Mn4FeCo2Pt [P4/nmm]
functional: r2SCAN
ΔEf: -0.30 eV per atom

ZrCr4P2 [P42/mnm]
functional: r2SCAN
largest atomic magnetic moment: 2.00 μB
μ0M: 0.00 T
absolute value of the spin polarization at EF: 0.0 %
energy by which FM order is favored over the best competing order: -143 meV per magnetic atom

cubic CsClO4 [F-43m]
functional: r2SCAN
V/N: 20.5 Å^3/atom
experiment: volume = 21.01 Å³/atom (diffraction)

Li2PtO6H6 [P-31m]
functional: r2SCAN+rVV10
V/N: 6.6 Å^3/atom